Within r2SCAN, Ga2 Te3 [Imm2] is found to have a volume per atom of 32 Å3/atom.

Within r2SCAN+rVV10, Mo2O2ICl7 [P1] (at 1 GPa) is found to have an a-axis lattice constant of 6.150 Å, a cell parameter along the b axis of 6.343 Å, a unit cell dimension c of 7.869 Å, a mass density of 3.632 g/cc, a mean nearest-neighbor separation of 2.129 Å and a shortest Cl–neighbor distance in the first coordination shell of 2.287 Å.

Cd1 S3 Sn2 [Cmmm] was studied in TASK, where its density of states within about 0.4 eV of the Fermi energy equals 0.072 states/eV per atom.

Within GAM, Ca2Hf2S3O3 [Fmm2] (on the lattice of Ca2Ti2S3O3) (remark: doubtful) is found to have a hole effective mass m_h* harmonically averaged over directions of 2.396 m₀.

ZrCdAl2 [P4/mmm] (on the lattice of ZrGaAl2) was studied in vdW-DF2, where its elastic Debye temperature θ_D equals 422.5 K.

Hf1 Rh5 [Cmmm] ((100) biaxial strain, ε = +3%) was studied in r2SCAN, where its a-axis lattice constant equals 3.746 Å, its cell parameter along the b axis equals 12.09 Å, its unit cell dimension c equals 3.986 Å, its mass density equals 12.75 g/cc, its mean nearest-neighbor separation equals 2.705 Å and its shortest Hf–neighbor distance in the first coordination shell equals 2.735 Å.

Within PBEsol, Ag3 Ba3 Ca1 Pd3 Sr2 [C2] ((100) biaxial strain, ε = +1%) is found to have a volume per atom of 29 Å3/atom.

Within LDA, chalcopyrite MgSiAs2 [I-42d] is found to have a volume per atom of 23 Å3/atom.

Se1 Zr1 [P-62m] was studied in r2SCAN, where its density of states within about 0.2 eV of the Fermi energy equals 0.312 states/eV per atom, its Hill shear modulus equals 42.32 GPa, its E_VRH equals 111.8 GPa, its single-crystal elastic constant C11 equals 142.6 GPa, its single-crystal elastic constant C12 equals 93.65 GPa and its single-crystal elastic constant C13 equals 67.92 GPa.

Within PBEsol, Hg3 S4 Sn1 [P-43m] (remark: doubtful: the gap is so narrow that the bands may be inverted) is found to have a hole effective mass m_h* harmonically averaged over directions of 0.896 m₀.

Ag8 Al1 [I4/mmm] was studied in r2SCAN, where its bulk modulus B equals 106 GPa.

Within HSE06, F6 Sr2 Zn1 [I4/mmm] is found to have a median energy of optical excitations of 16.34 eV.

Within HSE06, Ag2 Rb1 Se2 Tl1 [P-3m1] (P-3m1 ordering, 62% unlike pairs) is found to have a formation energy from the elements of -0.6 eV/atom.

D1a WNi4 ((110) biaxial strain, ε = -3%) was studied in OFR2, where its density of states within about 0.2 eV of the Fermi energy equals 0.852 states/eV per atom.

Within WC, Ga3PAs2 [P-3m1] (on the lattice of In3PAs2) is found to have a density of states within about 0.2 eV of the Fermi energy of 0.644 states/eV per atom.

Within LAK, orthorhombic LaInO3 is found to have a theoretical lowest direct band-gap energy E_dir of 3.844 eV.

Mg1 Se6 Zn5 [P-62m] was studied in r2SCAN, where its formation energy from the elements equals -0.8 eV/atom.

Within AK13, Ba1 Cr2 O5 [Pmmn] (under uniaxial strain of +4.5% in the [001] direction) is found to have a largest local spin magnetic moment μ_spin of 2.004 μB.

In the lab, Al2 O5 Si1 (Pnnm) at ambient pressure shows a volume of 10.70 Å³/atom (298 K, diffraction). Within r2SCAN, Al2 O5 Si1 [Pnnm] (P = 8 GPa) is found to have a volume per atom of 10 Å3/atom.

In2 O7 Si2 [C2/m] ((010) biaxial strain, ε = -1.5%) was studied in PBEsol, where its elastic strain energy equals 4.396 meV atom⁻¹ and its average in-plane normal stress (+ tensile, − compressive) equals -3.628 GPa.

C1 Co1 La2 Ni1 [P4/mmm] was studied in HSE06, where its single-crystal elastic constant C33 equals 324.4 GPa, its single-crystal elastic constant C44 equals 9.60 GPa and its Poisson's ratio (Hill) equals 0.344.

Within HSE06, Ca3 Hf1 Mn2 O9 [P-3m1] is found to have a theoretical lowest direct band-gap energy E_dir of 3.612 eV and a largest local spin magnetic moment μ_spin of 2.846 μB.

Cu1 Ni1 [Pm-3m] was studied in LDA (VWN), where its density of states within about 0.2 eV of the Fermi energy equals 1.805 states/eV per atom, its average v_F equals 1.726 10⁵ m/s, its spin polarization near the Fermi level equals -21.61 % and its largest local spin magnetic moment μ_spin equals 0.103 μB.

Within MS0, Ta3 Te8 W1 [P-6m2] (P = 8 GPa) is found to have a density of states within about 0.4 eV of the Fermi energy of 0.588 states/eV per atom.

C2 N2 Ta1 W3 [Cm] ([001] axis strained by +1.6%, remaining dimensions unchanged) was studied in r2SCAN, where its density of states within about 0.2 eV of the Fermi energy equals 0.222 states/eV per atom, its elastic strain energy equals 5.961 meV atom⁻¹ and its applied uniaxial stress (σ > 0 for tension) equals 11.31 GPa.

Within HSEsol, Al4 Co1 Ni2 W1 [P4/mmm] is found to have a theoretical band-gap energy of 0.0 eV.

Within r2SCAN, TaSi2 [C2/m] (-2% uniaxial strain along [001]) is found to have a largest Si–ligand distance in the first coordination shell of 2.811 Å and a ⟨ε_⊥⟩ of 0.305 %.

Si5 Sn1 [Cmmm] was studied in PBEsol, where its formation energy from the elements equals 0.4 eV/atom.

Ag1 Al1 Cu1 Pt1 [Pmmm] ((001) biaxial strain, ε = -1.6%) was studied in LDA, where its density of states within about 0.2 eV of the Fermi energy equals 0.348 states/eV per atom, its average v_F equals 7.500 10⁵ m/s, its elastic strain energy equals 5.884 meV atom⁻¹ and its average in-plane normal stress (+ tensile, − compressive) equals -4.522 GPa.

Al1 Ge1 Li1 O6 Si1 [P2] ((010) biaxial strain, ε = +0.5%) was studied in HSE06, where its theoretical lowest direct band-gap energy E_dir equals 6.450 eV, its hole effective mass m_h* harmonically averaged over directions equals 2.410 m₀, its elastic strain energy equals 0.222 meV atom⁻¹ and its average in-plane normal stress (+ tensile, − compressive) equals 0.610 GPa.

Ta4 V5 [I4/mmm] was studied in PET-OMAD-S (machine-learned potential), where its minimum optical phonon frequency ω_min at the Γ point (imaginary modes negative) equals 84.13 cm^-1.

Within r2SCAN, Al1 Fe1 Ta3 V7 [P3m1] is found to have a volume per atom of 14 Å3/atom.